Simulation summary

* ilmenite-type silver bismuthate: rSCAN computed E$_{gap}$ 0.00 eV; vs measured: optical gap 0.87 eV (diffuse reflectance)
* Ni2Cu3Al3 (space group P-6m2): revTPSS electronic density of states near the Fermi level (within about 0.2 eV) 0.489 states/eV per atom
* W$_{2}$S$_{3}$Se, two-dimensional (2D) nanosheet, biaxial in-plane strain ε = +0.75%: Stillinger-Weber (force field) E(ε) − E(0) 1.564 meV atom⁻¹, mean in-plane 2D stress (positive = tensile) 1.124 N/m
* ordered SnTe₀.₅S₀.₅Se, isolated sheet, biaxial in-plane strain ε = -0.75%: PBE (remark: doubtful) E$_{vac}$ − E$_{F}$ 4.99 eV
* SnCdSeTe (space group Pmm2): PBE (remark: doubtful: the gap is so narrow that the bands may be crossed or inverted) computed minimum direct band gap 1.006 eV
* Cd$_{4}$Hg$_{2}$SeS$_{5}$ (space group P3m1, #156), ε$_{biax}$ = +1.5% in the (11-20) plane: PET-OMAD-S+D3(BJ) (machine-learned potential) E(ε) − E(0) 2.755 meV atom⁻¹, avg. in-plane stress (+ = tension) 1.212 GPa
* HfCo$_{2}$ (space group Fd-3m, #227), ε$_{biax}$ = -1.5% in the (001) plane: PBEsol average volume per atom 12.8 Å³ per atom; vs measured: unstrained HfCo2 (Fd-3m): volume 13.68 Å³/atom (diffraction)
* HgSnSTe (space group R3m, #160): r2SCAN computed E$_{gap}$ 0.00 eV